Calculated properties

Q: What does DFT-LDA give for CaLiZrIn (space group #216)?
A: The theoretical band-gap energy is 0.00 eV.

Q: What does HSE give for ZrSi$_2$CGe$_2$ (space group #44)?
A: The theoretical band-gap energy is 0.00 eV.

Q: What does HSE give for K$_3$AuSe$_2$ (space group #167)?
A: The theoretical band-gap energy is 3.08 eV.

Task: estimate the WC result for Ir$_2$RhCu (space group #99).
Answer: theoretical band-gap energy 0.00 eV

Task: estimate the TPSSh result for AgCuTl$_2$S$_4$ (space group #121) ((001)-plane biaxial strain: +3.6%, cell clamped out of plane).
Answer: theoretical band-gap energy 0.22 eV

Task: estimate the PBEsol+SOC result for MnAlO$_3$ (space group #148) (remark: not the ground state).
Answer: theoretical band-gap energy 0.00 eV

Q: What does GGA-PBEsol give for half-Heusler ScRhTe?
A: The theoretical band-gap energy is 0.53 eV.

Task: estimate the r²SCAN result for MgFePt$_2$ (space group #123) (-0.5% equibiaxial strain in (001)).
Answer: theoretical band-gap energy 0.00 eV

Task: estimate the r²SCAN+SOC result for AlIn$_3$NP$_3$ (space group #8) (shear strain of +2.4% between the [100] and [010] directions) (remark: doubtful: the gap is so narrow that the bands may be crossed or inverted).
Answer: theoretical band-gap energy 0.10 eV

Q: What does HSE give for Sc$_3$In$_2$GaN$_6$ (space group #10)?
A: The theoretical band-gap energy is 1.49 eV.

Task: estimate the SCAN0 result for K$_3$La$_3$S$_3$Te$_2$Se (space group #8).
Answer: theoretical band-gap energy 3.54 eV

Task: estimate the GW (G0W0 from PBE) result for GeS2 (space group I-42d) (at 4 GPa).
Answer: theoretical band-gap energy 3.29 eV
As measured, GeS2 (amorphous) at ambient pressure has an optical gap of 3.15 eV.

Task: estimate the PBEsol+DMFT result for ZrRhCoAl (space group #216) (remark: not the ground state).
Answer: theoretical band-gap energy 0.00 eV

Q: What does HSE give for ZrSn$_3$S$_7$Se (space group #156)?
A: The theoretical band-gap energy is 1.42 eV.

Q: What does r²SCAN give for Cs$_3$Li$_2$Br$_5$ (space group #44)?
A: The theoretical band-gap energy is 5.08 eV.

Task: estimate the LDA+SOC result for NiCuTe (space group #216).
Answer: theoretical band-gap energy 0.00 eV

Task: estimate the r²SCAN result for LaTi$_2$PdAu (space group #107).
Answer: theoretical band-gap energy 0.00 eV

Q: What does HSE give for AgGaSTe (space group #24)?
A: The theoretical band-gap energy is 1.55 eV.

Q: What does evGW@r²SCAN give for SeOF2 (space group Pca21)?
A: The theoretical band-gap energy is 7.96 eV.

Task: estimate the SCAN0 result for InGa$_3$P$_3$Sb (space group #6).
Answer: theoretical band-gap energy 1.48 eV

Q: What does HSE give for MgZrZn2 (space group P4/mmm)?
A: The theoretical band-gap energy is 0.00 eV.

Q: What does HISS give for ZrTiSi$_2$ (space group #31)?
A: The theoretical band-gap energy is 0.00 eV.

Task: estimate the HSE06+D3(BJ) result for stibnite (Sb2S3) (space group Pnma).
Answer: theoretical band-gap energy 1.68 eV
In experiments on it, the band gap is 1.7 eV (orthorhombic, 300 K).

Task: estimate the TASK result for Cd$_2$GeSiP$_4$ (space group #82).
Answer: theoretical band-gap energy 2.02 eV

Q: What does HSE give for YLu$_3$Zr$_2$P$_6$ (space group #38) ((010)-plane biaxial strain: +1.5%, cell clamped out of plane)?
A: The theoretical band-gap energy is 0.00 eV.

Q: What does GGA-PBEsol give for BaSn2 (space group Pnma)?
A: The theoretical band-gap energy is 0.00 eV.

Task: estimate the HSE result for Cr3Si-type Nb$_3$Si (+3% equibiaxial strain in (001)).
Answer: theoretical band-gap energy 0.00 eV
Experiment gives unstrained Nb3Si (Pm-3n) a band gap of 0 eV (a metal, no gap).

Task: estimate the HSE result for K2AuBr3Cl (space group Amm2).
Answer: theoretical band-gap energy 0.00 eV

Q: What does r²SCAN give for Sn$_2$Te$_5$ (space group #12)?
A: The theoretical band-gap energy is 0.54 eV.

Task: estimate the HSE result for Ba$_2$Ag (space group #140) (using the Ca$_2$Ag cell parameters).
Answer: theoretical band-gap energy 0.00 eV

Q: What does HSE give for Si (silicon) (space group #12) (under 0.5 GPa)?
A: The theoretical band-gap energy is 0.82 eV.
Experiment gives Si (diamond, Fd-3m) at ambient pressure a band gap of 1.14 eV.

Q: What does rev-vdW-DF2 give for Nb$_7$Au (space group #123) (under 16 GPa)?
A: The theoretical band-gap energy is 0.00 eV.